Computed values

We ran SevenNet-0 (machine-learned potential) on ScCu$_{2}$GaO$_{4}$ (P312) and found that its average volume per atom is 12.3 Å^3/atom.
We ran DFT-r2SCAN on ordered In$_{0.4}$Al$_{0.6}$N (R$\bar{3}$m) (+2.4% isotropic strain within the (0001) plane) and found that its average volume per atom is 10.4 Å^3/atom.
We ran PET-MAD-S 1.6 (machine-learned potential) on ordered Cd$_{0.5}$Hg$_{0.5}$S (Cm) ([100] axis strained uniaxially by +1%) and found that its average volume per atom is 25.8 Å^3/atom.
We ran MACE-MPA-0 (machine-learned potential) on LiNbO$_{2}$ (P6$_{3}$/mmc) (+2% isotropic strain within the (0001) plane) and found that its average volume per atom is 10.5 Å^3/atom. Measurements on unstrained LiNbO2 (P63/mmc) find a volume of 9.66 Å³/atom (diffraction).
When AgCuS (Cmcm) (-1.2% isotropic strain within the (010) plane) is calculated with PET-OMAD-S+D3(BJ) (machine-learned potential) (remark: doubtful: it relaxed to a cell whose proportions differ from the given one's by over 8%), the average volume per atom is 15.9 Å^3/atom. Experiment gives unstrained AgCuS (Cmcm) a volume of 18.00 Å³/atom (diffraction).
When SrTi$_{2}$SnO$_{6}$ (P4/mmm) is calculated with DFT-r2SCAN, the average volume per atom is 12.0 Å^3/atom.
When CsI (Fm$\bar{3}$m) (+3% isotropic strain within the (001) plane) is calculated with PBE+D3(BJ)+SOC, the average volume per atom is 60.2 Å^3/atom. When unstrained CsI (Pm-3m) is measured, the volume is 47.62 Å³/atom (diffraction).
We ran GFN1-xTB (tight binding) on SnSi5 (P3m1) and found that its average volume per atom is 23.4 Å^3/atom.